| Compound | Symmetry | Case | Method | Result | measured |
|---|---|---|---|---|---|
| KBi2CuS4 | C2/m | - | r2SCAN+rVV10 | frequency of the lowest Γ-point optical mode -7 cm⁻¹; maximum zone-center phonon frequency with LO-TO splitting 374 cm⁻¹ | - |
| Tl2SnCl6 | Fm-3m | - | DD-RSH-CAM with spin-orbit coupling | calculated E_g^dir − E_g (DD-RSH-CAM) 0.50 eV | - |
| Na8Ga26N25 | P3m1 | - | r2SCAN meta-GGA | heat of formation -0.52 eV per atom | - |
| La3HoO4Te2 | Amm2 | temperature: 300 | Boltzmann equation in r2SCAN | average lattice thermal conductivity at room temperature from the Boltzmann transport equation with r2SCAN 3.77 W/(m·K); lowest directional κ_L at room temperature (r2SCAN, phonon BTE) 1.86 W/(m·K); lattice thermal conductivity anisotropy ratio κ_max/κ_min at room temperature (BTE, r2SCAN) 2.56; average relative linewidth ⟨Γ/ω⟩ at room temperature from the r2SCAN phonon Boltzmann equation 1.9 %; off-diagonal share of the lattice thermal conductivity at room temperature from r2SCAN Boltzmann transport 6 % | - |
| TlBaSe2 | I-42m | - | r2SCAN+rVV10 | net spin moment 0.00 μB/atom | - |
| Ca2HgAsP | Cmc21 | - | HSE06 hybrid DFT | calculated energy band gap 1.11 eV | - |
| Cs2HgF4 | I4/mmm | - | HSE06 hybrid DFT | calculated energy band gap 3.78 eV | - |
| RbNbWO6 | P2_12_12_1 | no spin | r2SCAN meta-GGA | calculated energy band gap 3.50 eV | - |
| KGeF5 | P212121 | - | HSE06 hybrid DFT | calculated minimum direct band gap 7.92 eV | - |
| CoPtBe2 | Fm-3m | - | phonons alone in PBEsol, at 300 K | electron mean free path at room temperature 30.9 nm | - |
| LuAg4Zn2 | I4/mmm | - | r2SCAN meta-GGA | cell volume per atom 17.7 Å^3/atom | - |
| K3Cu3P2 | R-3m | - | HSE06 hybrid DFT | cell volume per atom 23.9 Å^3/atom | volume 23.53 Å³/atom (diffraction) |
| TiCrRu2As2 | R3m | - | r2SCAN meta-GGA | ε_inf 31.03; lowest optical phonon frequency 108 cm⁻¹; maximum zone-center phonon frequency with LO-TO splitting 330 cm⁻¹; highest principal index of refraction 5.76; ⟨Z*⟩(Ru) -7.50 e | - |
| SrPtAs | P6_3/mmc | - | DFT (PBEsol) | electrical resistivity of a square nanowire 8 nm wide at room temperature 43.3 micro-ohm cm | - |
| BaSnTeS | P4mm | - | an independent-particle absorption spectrum (r2SCAN+rVV10, shifted to HSE06's gap) | optical anisotropy Δn (589 nm) 0.508; calculated absorption onset relative to the band gap 0.13 eV | - |
| Na2O | Fm-3m | - | r2SCAN meta-GGA | ε_inf 2.84 | - |
| LaCd2SbO6 | P4_2/n | - | r2SCAN meta-GGA | calculated minimum direct band gap 1.99 eV | - |
| Li4ScTaO6 | Immm | - | r2SCAN meta-GGA | heat of formation -2.87 eV per atom | - |
| GaAlF4 | P4/mmm | - | r2SCAN+D4 | crystallographic density D_x 3.61 g/cm3; energy relative to the most stable decomposition products 166 meV per atom | - |
| beta-Cu2HgI4 | I-42m | - | HSE06 hybrid DFT | heat of formation -0.40 eV per atom | - |
| Y3Th2CoC2 | Pmmm | - | r2SCAN meta-GGA | crystallographic density D_x 7.44 g/cm3; energy relative to the most stable decomposition products 137 meV per atom; cohesive energy E_c 5.73 eV per atom; electronic density of states at the Fermi level N(E_F) 0.57 per eV per atom | - |
| SrPd2Tl2 | I4/mmm | - | r2SCAN, for the best-conducting or the mean polarisation | energy of the lowest-lying plasmon mode for the most conducting or the mean polarization 9.92 eV | - |
| AgAuCl2 | Pccm | - | r2SCAN meta-GGA | CBM effective mass 0.70 m0 | - |
| Hg2SiO4 | Fddd | - | an optimally tuned hybrid (PBE-based) | tuned short-range Fock exchange fraction α 26.9 %; second central moment of the Wannier function used in the tuning procedure 0.91 Å² | - |
| Mg3Cu2Sn3 | Imm2 | - | r2SCAN, for the best-conducting or the mean polarisation | energy of the lowest-lying plasmon mode for the most conducting or the mean polarization 13.33 eV | - |
| Li3V2OF7 | Cm | - | r2SCAN+U | net spin moment 0.00 μB/atom | - |
| Ta4VC5 | I4/m | - | r2SCAN meta-GGA | crystallographic density D_x 12.81 g/cm3; electronic density of states at the Fermi level N(E_F) 0.34 per eV per atom | - |
| AcOBr | P4/nmm | anion: Br | r2SCAN meta-GGA | hydrolysis energy (forming HBr) 1.09 eV per H₂O | - |
| K2O | Pnma | - | HSE06+D3 | energy relative to the most stable decomposition products 7 meV per atom | - |
| CsGaO2 | Ima2 | - | r2SCAN, of the electrons alone, at long wavelengths | real part of the refractive index 1.820; birefringence magnitude 0.010 | - |
| Ca4Mg | P6_3/mmc | - | r2SCAN meta-GGA | net spin moment 0.00 μB/atom | - |
| CsLaCu2Te3 | P31m | temperature: 300 | Boltzmann equation in PET-MAD, on a structure that the potential relaxed and DFT didn't | average κ_L at room temperature (MLIP, BTE) 0.60 W/(m·K); lattice thermal conductivity along the most conductive direction at room temperature from the Boltzmann transport equation with a machine-learned potential 0.70 W/(m·K); smallest principal value of the MLIP-based BTE lattice thermal conductivity tensor at room temperature 0.40 W/(m·K); lattice thermal conductivity anisotropy ratio κ_max/κ_min at room temperature (BTE, machine-learned potential) 1.76; average isotopically pure lattice thermal conductivity at room temperature (BTE, machine-learning potential) 0.60 W/(m·K); phonon ⟨Γ/ω⟩ at room temperature (MLIP, BTE) 4.6 % | - |